Calculations on GeSi3O8 in C2 (+2.4% biaxial strain in the (001) plane, other dimensions held) with PET-OMAD-S (machine-learned potential) yield an energy relative to the unstrained cell of 2.581 meV/atom and a mean in-plane stress, positive in tension of 1.127 GPa. With HSE06@PBE, we obtain for SrPbF₄ in R3̄m, rhombohedral ((0001) biaxial strain, ε∥ = +2%, ε⊥ = 0) a calculated smallest direct gap of 6.349 eV. With PBE, we obtain for K₃Au₃Sb₂ in R3̄m, rhombohedral (uniaxial strain ∥ [0001]: -1.5%) (remark: without LO-TO splitting) a highest zone-center phonon of 182 cm-1. Calculations on ordered Ge₀.₁₂₅Si₀.₈₇₅C in P3m1, trigonal (uniaxial strain ∥ [0001]: +1%) with PBE0@PBE yield a calculated band gap of 3.49 eV. With PBE, we obtain for SrCo₂CO in Fmmm, orthorhombic a magnetic moment of 0.03 μB/atom. Calculations on MoAs in P63/mmc with PBEsol yield a density of 8.949 g/cm³, a mean distance to the nearest neighbour of 2.535 Å, a lattice constant a of 3.313 Å, a lattice constant c of 13.34 Å and a mean distance from the As site to its 6 nearest neighbours of 2.538 Å. Calculations on B2 ScRu in Pm3̄m, cubic (biaxial ε∥ = +3%, (111) plane) with LDA yield a volume of 15.9 Å³/atom. In the lab, unstrained ScRu (Pm-3m) shows a volume of 16.43 Å³/atom (diffraction). Calculations on AsCoO₃ in P4mm, tetragonal (P = 6 GPa) with PBE yield a density of states within about 0.2 eV of the Fermi level of 0.352 states/eV per atom. Calculations on Ga₃SbN₄ in P4̄3m, cubic with RPBE yield a density of states within about 0.2 eV of the Fermi level of 0.251 states/eV per atom. Calculations on Ca3NAs in Pm-3m (on the lattice of Ca3NP) with r²SCAN (remark: without LO-TO splitting) yield a highest zone-center phonon of 393 cm-1. Calculations on cubic Laves phase LaAl₂ in Fd3̄m, cubic (P = 1.5 GPa) with PBEsol yield a lowest optical phonon at the zone centre (negative if imaginary) of 108.7 cm⁻¹. With AM05, we obtain for CaAgCoAs₂ in I4̄m2, tetragonal (biaxial ε∥ = -1%, (001) plane) a calculated band gap of 0.00 eV. With r²SCAN, we obtain for ordered PdGe₀.₅Si₀.₅ in P2₁/m, monoclinic a lattice constant a of 5.657 Å, a lattice constant b of 3.503 Å, a lattice constant c of 6.254 Å, a density of 8.403 g/cm³, a mean distance to the nearest neighbour of 2.457 Å and a β of the conventional cell of 90.04 °. Calculations on Al₅BAs₆ in P3m1, trigonal with PBEsol yield a formation energy of -0.24 eV/atom. With r²SCAN, we obtain for Cs2TiF6 in P-3m1 (-1.2% uniaxial strain along [1-100]) a lattice constant a of 6.157 Å, a lattice constant c of 4.974 Å, a density of 4.313 g/cm³, a mean distance to the nearest neighbour of 2.157 Å, a shortest distance from F to its first shell of neighbours of 1.883 Å and a longest distance from F to its first shell of neighbours of 1.884 Å. Measurements on unstrained Cs2TiF6 (P-3m1) find a density of 4.1 g/cm³. Measurements on unstrained Cs2TiF6 (hexagonal, P-3m1) find a = 6.15, c = 4.96 Å (X-ray diffraction). With optB86b-vdW, we obtain for WFe2Al in I4/mmm a density of states within about 0.4 eV of the Fermi level of 0.600 states/eV per atom, a highest zone-centre vibration of the computed cell of 366.8 cm⁻¹ and a largest spin moment on one atom of 0.898 μB. With r²SCAN, we obtain for fct FePt (biaxial ε∥ = +0.8%, (001) plane) a density of states within about 0.2 eV of the Fermi level of 0.636 states/eV per atom, a mean Fermi velocity of 5.090 10⁵ m/s, a spin polarisation near the Fermi level of -57.45 %, a largest spin moment on one atom of 3.256 μB, an energy relative to the unstrained cell of 1.739 meV/atom and a mean in-plane stress, positive in tension of 2.385 GPa. As measured, FePt (P4/mmm) has an ordered moment of 2.8 μB (for Fe, by neutron diffraction, on a bulk sample). With MACE-MPA-0+D3(BJ) (machine-learned potential), we obtain for ScY₂AlO₆ in P6̄m2, hexagonal (constrained to the ScIn₂AlO₆ lattice) a shear modulus (Hill average) of 74.67 GPa, a Young's modulus (Hill average) of 199.8 GPa, an elastic constant C11 of 307.1 GPa, an elastic constant C12 of 195.8 GPa, an elastic constant C13 of 141.3 GPa and an elastic constant C33 of 286.6 GPa. Calculations on 4H-SiC (biaxial ε∥ = -1.6%, (112̄0) plane) with HSE06 yield a calculated band gap of 3.01 eV. In experiments on unstrained SiC (4H, P63mc), the band gap is 3.25 eV (indirect). With PBE, we obtain for KIO3 in P1 a calculated band gap of 2.77 eV. Experimentally, it has an optical gap of 4.02 eV (single crystal, 298 K, optical absorption edge). With LDA, we obtain for Cu₂ZnSnSe₄ in Aem2, orthorhombic a density of states within about 0.4 eV of the Fermi level of 0.257 states/eV per atom and an energy relative to the I-4 order of 61.27 meV/atom. With PBE+D2, we obtain for FeCoNi₂ in R3̄m, rhombohedral a density of states within about 0.2 eV of the Fermi level of 1.004 states/eV per atom, a mean Fermi velocity of 3.187 10⁵ m/s, a spin polarisation near the Fermi level of -64.80 % and a largest spin moment on one atom of 2.466 μB. Calculations on Ti₄Hf₄CN₇ in Amm2, orthorhombic with MACE-MPA-0 (machine-learned potential) yield a shear modulus (Hill average) of 150.7 GPa, a Young's modulus (Hill average) of 379.4 GPa, a Poisson's ratio (Hill average) of 0.259, a longitudinal speed of sound in a polycrystal of 6.898 km/s, a transverse speed of sound in a polycrystal of 3.932 km/s and an elastic Debye temperature of 588.4 K. With MACE-MPA-0 (machine-learned potential), we obtain for Fe3NiB4 in Cm (+1% uniaxial strain along [100]) a volume of 7.9 Å³/atom. With r²SCAN, we obtain for CuFe in P6̄m2, hexagonal (biaxial ε∥ = -1%, (101̄0) plane) a volume of 11.6 Å³/atom. With vdW-DF-C09, we obtain for ilmenite TiFeO3 in R-3 a magnetic moment of 0.80 μB/atom. With r²SCAN, we obtain for PtIr₃GeSi₃ in Pm, monoclinic a density of states at the Fermi level of 0.220 states/eV per atom. Calculations on ordered In₀.₂₅Al₀.₇₅Sb in Amm2, orthorhombic (uniaxial strain ∥ [001]: +2%) with PBE yield a lattice constant a of 4.448 Å, a lattice constant b of 8.902 Å, a lattice constant c of 12.89 Å, a density of 4.442 g/cm³, a mean distance to the nearest neighbour of 2.722 Å and a shortest distance from Sb to its first shell of neighbours of 2.686 Å. Calculations on ZnTlGaO4 in R3m with SevenNet-l3i5+D3(BJ) (machine-learned potential) yield a volume of 12.6 Å³/atom. Calculations on RbO₃Cl in R3m, rhombohedral with GW (G0W0@PBE) (remark: doubtful: the step to a band edge, which was taken from another method's bands, may not hold here) yield a calculated band gap of 8.64 eV. With LDA, we obtain for ordered Ta₀.₅Nb₀.₅Al₃ in C2/m, monoclinic (biaxial ε∥ = +3.6%, (001) plane) a density of states within about 0.4 eV of the Fermi level of 0.209 states/eV per atom. Calculations on PdCd in P6̄m2, hexagonal (constrained to the AgCd lattice) with revPBE yield a calculated band gap of 0.00 eV.